Calculated properties

We ran PBEsol on Fe7Co (I4/mmm) and found that its volume per atom is 10.9 Å³/atom. As measured, CS14 (R-3m) at ambient pressure has a volume of 25.30 Å³/atom (diffraction). When rhombohedral CS14 (R-3m, No. 166) (under an applied pressure of 1 GPa) is calculated with r2SCAN+D3(BJ), the volume per atom is 23.8 Å³/atom. As measured, unstrained Nb2O5 (C2/c) has a volume of 11.91 Å³/atom (diffraction). When N-Nb2O5 (C2/m, No. 12) (under biaxial strain of +3% in the (100) plane) is calculated with r2SCAN+rVV10, the volume per atom is 14.5 Å³/atom. When trigonal W2Pt3 (P3m1, No. 156) (under an applied pressure of 12 GPa) is calculated with EAM (force field), the volume per atom is 15.1 Å³/atom. We ran HSE06 on CsCl-type CsBr (under biaxial strain of -2.4% in the (110) plane) and found that its volume per atom is 40.2 Å³/atom. When Mn6CoAl (P4/mmm) is calculated with SevenNet-l3i5 (machine-learned potential), the volume per atom is 11.4 Å³/atom. When rhombohedral Lu2CoCuO6 (R-3, No. 148) is calculated with PBEsol, the volume per atom is 10.3 Å³/atom. When monoclinic PbZnSeTe (Cc, No. 9) is calculated with PET-OMAD-S (machine-learned potential), the volume per atom is 28.2 Å³/atom. When cubic W3Au (Pm-3n, No. 223) is calculated with PBEsol, the volume per atom is 15.8 Å³/atom. We ran SOGGA11 on orthorhombic SnGe2SSe2 (Imm2, No. 44) (remark: doubtful: it relaxed to a cell whose proportions differ from the given one's by over 8%) and found that its volume per atom is 21.6 Å³/atom. When CAsF5N2OSe2 (P21/c) is calculated with r2SCAN+D3(BJ), the volume per atom is 14.8 Å³/atom. Experiment gives LiO2 (Fm-3m) at ambient pressure a volume of 8.59 Å³/atom (diffraction). When pyrite LiO2 (under an applied pressure of 10 GPa) is calculated with r2SCAN, the volume per atom is 8.0 Å³/atom. We ran r2SCAN+rVV10 on triclinic C12H4Br4Se2S4 (P-1, No. 2) and found that its volume per atom is 16.1 Å³/atom. We ran PBEsol on rhombohedral MnAlO3 (R-3, No. 148) (remark: not the ground state) and found that its volume per atom is 9.4 Å³/atom. We ran PBEsol on cubic ScOs2 (Fd-3m, No. 227) and found that its volume per atom is 16.3 Å³/atom. When Ca2LaPt2PdGa3 (Amm2) (at 9 GPa) is calculated with PBEsol, the volume per atom is 18.3 Å³/atom.